Simulation summary

## Ba$_{3}$SnTi$_{2}$O$_{9}$ (space group Amm2)
MACE-MPA-0+D3(BJ) (machine-learned potential) results
bulk modulus: 121 GPa

## SnGeSi2O8 (space group Pmmm)
rigid-ion Morse (force field) results
bulk modulus: 278 GPa

## CoPd$_{2}$Si$_{6}$ (space group I4/mmm)
DFT (PBE) results
bulk modulus: 135 GPa

## Al3PAsSb (space group P3m1)
PET-MAD-S 1.6 (machine-learned potential) results
bulk modulus: 64 GPa

## Cd$_{7}$HgSe$_{8}$ (space group P3m1)
PET-OMat-S (machine-learned potential) results
bulk modulus: 44 GPa

## WMoSi4 (space group P2)
PET-OMat-S (machine-learned potential) results
bulk modulus: 205 GPa

## ScAl$_{3}$O$_{6}$ (space group P$\bar{3}$m1)
MACE-MPA-0 (machine-learned potential) results
bulk modulus: 196 GPa

## spinel CdIn$_{2}$Se$_{4}$
PET-OMat-S (machine-learned potential) results
bulk modulus: 51 GPa

## Pb$_{5}$Ge$_{7}$ (space group C2)
PET-OMat-S (machine-learned potential) results
remark: doubtful: it relaxed to a cell whose proportions differ from the given one's by over 8%
bulk modulus: 40 GPa

## Al2SeS (space group P63mc)
PET-OMat-S+D3(BJ) (machine-learned potential) results
bulk modulus: 33 GPa

## Th$_{5}$Sn$_{3}$ (space group P6$_{3}$/mcm)
PET-OMat-S (machine-learned potential) results
bulk modulus: 69 GPa

## Pb$_{2}$SbVO$_{6}$ (space group Pmm2)
MACE-MPA-0 (machine-learned potential) results
bulk modulus: 52 GPa

## ScInN2 (space group P3m1), at 5 GPa
DFT (PBEsol) results
remark: doubtful
bulk modulus: 154 GPa

## ZrWN$_{2}$ (space group P$\bar{3}$m1)
MACE-MPA-0 (machine-learned potential) results
bulk modulus: 287 GPa

## AgTlS (space group Pnma)
MACE-MPA-0 (machine-learned potential) results
bulk modulus: 28 GPa

## YSc$_{2}$N$_{3}$ (space group P$\bar{3}$m1)
PET-MAD-S 1.6 (machine-learned potential) results
bulk modulus: 171 GPa

## SiMo (space group Pm-3m)
DFT (PBE) results
bulk modulus: 212 GPa

## CrMoRu$_{6}$ (space group Pmm2)
PET-OMat-S (machine-learned potential) results
bulk modulus: 273 GPa

## CsScMo$_{2}$O$_{8}$ (space group P$\bar{3}$m1)
DFT (PBE) results
bulk modulus: 23 GPa

## In2PSb (space group P-4m2)
DFT (PBE) results
bulk modulus: 46 GPa

## TaNbAs2O10 (space group Pm)
PET-OMat-S+D3(BJ) (machine-learned potential) results
bulk modulus: 117 GPa

## stishovite (SiO$_{2}$)
SevenNet-0 (machine-learned potential) results
bulk modulus: 310 GPa
experiment: bulk modulus 316 GPa (stishovite)

## Cu2ScGaO4 (space group P-3m1)
DFT (PBE) results
bulk modulus: 138 GPa

## Cr$_{3}$SnO (space group P$\bar{4}$m2)
PET-OMat-S (machine-learned potential) results
remark: doubtful
bulk modulus: 60 GPa

## GaB3SbAs3 (space group Ima2)
MACE-MPA-0 (machine-learned potential) results
bulk modulus: 90 GPa

## PSbO$_{4}$ (space group Cmmm)
DFT (PBEsol) results
bulk modulus: 183 GPa
experiment: PSbO4 (monoclinic layered, P21/m): bulk modulus 36 GPa (300 K, high-pressure powder XRD)

## FePdNi$_{6}$ (space group P4/mmm)
PET-OMat-S (machine-learned potential) results
bulk modulus: 187 GPa

## Ag$_{2}$CuAl (space group P3m1)
MACE-MPA-0 (machine-learned potential) results
bulk modulus: 90 GPa

## Mg$_{2}$CdZn$_{3}$S$_{6}$ (space group P3m1)
MACE-MPA-0 (machine-learned potential) results
bulk modulus: 60 GPa

## MnLi2Sn (space group Fm-3m)
DFT (PBE) results
bulk modulus: 40 GPa

## SiGe (space group P63/mmc)
r2SCAN meta-GGA results
remark: doubtful
bulk modulus: 83 GPa

## AuBe (space group R$\bar{3}$m)
PET-OMat-S (machine-learned potential) results
bulk modulus: 132 GPa